rev-vdW-DF2 gives rammelsbergite (nickel diarsenide) (+2.4% equibiaxial strain in (001), other strain components zero) a computed band gap of 0.00 eV. In the lab, unstrained NiAs2 (β, rammelsbergite, marcasite type, Pnnm) shows a band gap of 0.05 eV (ceramic, thermal gap, approximate, from data at 400-500 K, resistivity vs temperature).
HSE06 gives a sheet of WSSe a computed band gap of 2.17 eV.
RPBE predicts that Au₄Cu (R-3m) has a computed band gap of 0.00 eV.
PBE+D3 gives LiH₂N (Fddd) a computed band gap of 3.39 eV.
r2SCAN+rVV10 gives Sb2Se3 (C2/c) (at 2 GPa) a computed band gap of 0.26 eV. In the lab, Sb2Se3 (phase not stated) at ambient pressure shows a band gap of 1.2 eV (direct, approximate).
PBE gives ordered Ge₀.₅Si₀.₅O₂ (I-4m2) a computed band gap of 3.34 eV.
GW (G0W0@PBE) gives lithium aluminum disulfide (P3m1) (+3% equibiaxial strain in (0001), other strain components zero) a computed band gap of 3.02 eV.
r2SCAN gives ordered Sn₀.₅Ge₀.₅Se (Pmn2₁) a computed band gap of 0.62 eV.
HSE06@PBE gives MgAg₂SiTe₄ (I-4) a computed band gap of 1.65 eV.
LDA predicts that carbon (R-3m) (biaxially strained by +1.6% in the (0001) plane) has a computed band gap of 0.00 eV. Experimentally, unstrained C (diamond, Fd-3m) has a band gap of 5.5 eV (bulk).
r2SCANh predicts that MgTiO3 (P4mm) (on the lattice of MgHfO3) has a computed band gap of 3.67 eV. In experiments on unstrained MgTiO3 (R-3), the band gap is 3.7 eV (298 K).
PBE0@PBE gives matlockite (PbFCl) (external pressure of 6 GPa) a computed band gap of 5.09 eV. Measurements on PbFCl (P4/nmm) at ambient pressure find an optical gap of 4.59 eV (single crystal, transmission edge).
LDA gives Bi₃Sb (Pm) (+1.5% uniaxial deformation along [001]) a computed band gap of 0.00 eV.
r2SCAN gives ZrReSi (P-62m) a computed band gap of 0.00 eV.
PBEsol0 predicts that K2NaNb3O9 (P3m1) has a computed band gap of 4.45 eV.
HSE06@PBE predicts that CdZn₅S₄Se₂ (P3m1) has a computed band gap of 2.27 eV.
B3LYP gives wurtzite InN (P63mc) a computed band gap of 1.00 eV. In the lab, InN (P63mc) shows a band gap of 0.7 eV (approximate).
HSE06 gives a freestanding sheet of CdGeBr₆ a computed band gap of 2.72 eV.
PBE0@PBE predicts that Ca2Cd2SbAsI2 (Fmm2) (+2.4% shear strain between [001] and [100]) has a computed band gap of 2.38 eV.
PBEsol predicts that Co2NiSi6 (P-3m1) (+1.8% shear strain between [1-100] and [11-20]) has a computed band gap of 0.00 eV.
optB88-vdW gives ScBN₂ (Cmm2) a computed band gap of 0.00 eV.
HSE06@PBE predicts that CsKSiF₆ (F-43m) has a computed band gap of 9.42 eV.
PBEsol0 predicts that HfZrO4 (Cmmm) has a computed band gap of 6.01 eV.
HSE06@PBE gives ordered InGa₀.₅Al₀.₅O₃ (R3) a computed band gap of 3.47 eV.